When Co2Ni2Cu (space group R3m, no. 160) (+1.5% biaxial strain in (0001), no Poisson relaxation) is calculated with DFT (PBE), the density of states within about 0.2 eV of the Fermi level is 1.064 states/eV per atom, the spin polarisation near the Fermi level is -68.87 % and the largest spin moment on one atom is 1.671 μB. When a nanosheet of MoTe2 (uniaxial Δa/a_0 = +1.2%, with a the shortest lattice vector) is calculated with PBE0@PBE, the theoretical smallest direct gap is 2.386 eV. When TiMo2Ni9 (space group R3m) (+1% uniaxial strain along [0001], other dimensions held) is calculated with DFT (PBEsol), the density of states within about 0.4 eV of the Fermi level is 0.859 states/eV per atom, the energy relative to the unstrained cell is 1.302 meV/atom and the uniaxial stress, positive in tension is 3.902 GPa. When LiScO2 (space group P41212) is calculated with r2SCAN meta-GGA, the hole mass (harmonic mean over directions) is 4.775 m_e. We ran DFT (PBE) on LiMg2Pt (space group Fm-3m, no. 225) (+2% biaxial strain in (111), no Poisson relaxation) and found that its lowest optical phonon at the zone centre (negative if imaginary) is 131.9 cm⁻¹. When SnO2 (space group P42/nmc, no. 137) is calculated with rigid-ion Morse (force field), the volume is 12 Å³/atom. When SnO2 (P42/mnm) is measured, the volume is 11.92 Å³/atom (diffraction). We ran DFT (PBE) on MgGa2P2 (space group P63/mmc, no. 194) and found that its formation energy is -0.4 eV/atom. We ran SevenNet-0 (machine-learned potential) on In5AlP6 (space group Pm, no. 6) (+1% biaxial strain in (001), no Poisson relaxation) and found that its energy relative to the unstrained cell is 2.178 meV/atom and its mean in-plane stress, positive in tension is 1.350 GPa. We ran PET-OMat-S (machine-learned potential) on PdMn2 (space group P-3m1, no. 164) (remark: not the ground state) and found that its shear modulus (Hill average) is 60.36 GPa, its Young's modulus (Hill average) is 143.8 GPa, its elastic constant C11 is 197.2 GPa, its elastic constant C12 is 62.64 GPa, its elastic constant C13 is -0.68 GPa and its elastic constant C33 is 188.6 GPa. When Cs3GaP2 (space group C2/c) is calculated with DFT (PBE) (remark: doubtful), the hole mass (harmonic mean over directions) is 2.152 m_e. We ran PW91 on CoNiSi4 (space group R-3m, no. 166) and found that its density of states within about 0.2 eV of the Fermi level is 0.183 states/eV per atom. We ran DFT (PBE) on LuTaO4 (space group P-4m2, no. 115) (external pressure of 2.5 GPa) and found that its theoretical smallest direct gap is 2.656 eV. We ran DFT-LDA on Ba2F2ClI (space group P4mm, no. 99) (+1% [110] uniaxial strain, lateral dimensions fixed) and found that its theoretical smallest direct gap is 4.596 eV. We ran DFT (PBEsol) on TaSiC2 (space group Pmm2, no. 25) and found that its theoretical band gap is 0.0 eV. When AlVO4 (space group Cmmm, no. 65) (at the lattice parameters of GaVO4) is calculated with PW91, the theoretical band gap is 0.3 eV. We ran PET-MAD-S 1.6+D3(BJ) (machine-learned potential) on ordered InP0.4As0.6 (space group Imm2, no. 44) and found that its volume is 27 Å³/atom.